DFT results

formula & symmetry & case & theory & remark & calculated electronic band gap [eV] & expt. \\
\hline
SrFeCO2 & P4/mmm & - & r2SCAN+rVV10 & - & 0.00 & - \\
Mg$_{3}$PAs & Pmm2 & - & r2SCAN+D3(BJ) & - & 1.62 & - \\
In$_{5}$PAsSb$_{3}$ & R3m & - & PBE & - & 0.00 & - \\
Ge$_{3}$Si & P3m1 & (0001) biaxial strain, ε$_{∥}$ = -2.25%, ε$_{⊥}$ = 0 & PBEsol & doubtful: the gap is so narrow that the bands may be crossed or inverted & 0.03 & - \\
InAlSb$_{2}$ & P-4m2 & [001]–[110] shear strain: +4.5% & HSE06@PBE & - & 1.08 & - \\
FeZn & Pm-3m & - & PBEsol & - & 0.00 & - \\
AuAlSSe & P3m1 & - & LDA & - & 0.00 & - \\
cubic HfO2 & Fm-3m & - & HSE06 & - & 5.33 & HfO2 (phase not stated): band gap = 5.8 eV (approximate) \\
PbCdS$_{2}$ & P3m1 & constrained to the PbCdSe$_{2}$ lattice & HSE06 & - & 2.03 & - \\
vacancy-ordered double perovskite Cs$_{2}$PbCl$_{6}$ & Fm-3m & pressure: 3 GPa & HSE06 & - & 2.12 & - \\
AlSb & F-43m & -0.8% axial strain in the [110] direction & HSE06 & - & 1.79 & unstrained AlSb (sphalerite, F-43m): band gap = 1.6 eV (298 K) \\
NiIr & R-3m & constrained to the NiCu lattice & PBE & - & 0.00 & - \\
SnSi$_{3}$CGe$_{3}$ & Cm & (001) biaxial strain, ε = +1.5% & B3PW91 & - & 1.03 & - \\
Cs$_{2}$AgBiBr$_{6}$ double perovskite & - & -0.75% axial strain in the [111] direction & HSE06@PBE & - & 2.03 & unstrained Cs2AgBiBr6 (Fm-3m): band gap = 2.02 eV \\
BeZnSe2 & P3m1 & +3% shear strain between [1-100] and [0001] & HSE06@PBE & - & 3.33 & - \\
ZnSnO$_{3}$ & R32 & - & HSE06@PBE & - & 2.75 & ZnSnO3 (phase not stated): band gap = 3.5 eV (1e+20 carriers per cm³) \\